DFT results

[PBE] triclinic silver bismuth fluoride AgBi₂F₁₂ (P-1, No. 2): crystallographic density Dx = 4.64 g/cm^3, energy relative to competing phases = -7 meV per atom, cohesion energy = 3.11 eV per atom
[r²SCAN] rhombohedral sodium lithium bismuth oxide NaLiBi₂O₆ (R3, No. 146): magnetic moment per atom = 0.00 μB per atom
[r²SCAN+U] orthorhombic MnGeO₃ (manganese metagermanate) (Pnna, No. 52): magnetic moment per atom = 0.00 μB per atom
[HSE06] triclinic MnF₄ (manganese tetrafluoride) (P-1, No. 2): ΔHf = -2.27 eV per atom [expt.: MnF4 (phase not stated): formation enthalpy -1108 kJ/mol, or -2.297 eV/atom (298 K)]
[r²SCAN] CsHS (P4/nmm): magnetic moment per atom = 0.00 μB per atom
[r²SCAN] hexagonal magnesium manganese cobalt germanide MgMn₂Co₆Ge₄ (P6/mmm, No. 191): magnetic moment per atom = 0.00 μB per atom
[PBEsol] CO2 (Pa-3): V/N = 16.3 Å3/atom [expt.: volume 14.82 Å³/atom (150 K, diffraction)]
[r²SCAN] tetragonal manganese gallium silicide MnGaSi (P4/nmm, No. 129): V/N = 14.1 Å3/atom
[r²SCAN] tetragonal silver magnesium aluminum sulfide AgMg₂AlS₄ (I-4, No. 82): V/N = 22.0 Å3/atom
[r²SCAN+U] MnCO3 (R32): magnetic moment per atom = 0.00 μB per atom
[PBE] Re2O3 (R-3c): bulk elastic modulus = 301 GPa
[PBE] orthorhombic sodium lithium silver sulfide NaLi₃Ag₂S₃ (Ama2, No. 40): magnetic moment per atom = 0.00 μB per atom
[r²SCAN] orthorhombic BaCrHO₂ (Amm2, No. 38): ΔHf = -2.11 eV per atom
[HSEsol] Rb2MgI4 (I4/mmm): calculated bandgap = 3.59 eV
[r²SCAN+rVV10] Cs2CrSnCl6 (I4/mmm): crystallographic density Dx = 3.71 g/cm^3, energy relative to competing phases = 52 meV per atom, cohesion energy = 3.45 eV per atom, DOS at EF = 0.15 per eV per atom
[r²SCAN] rhombohedral La₈Te₃I₈ (R-3m, No. 166): ΔHf = -1.59 eV per atom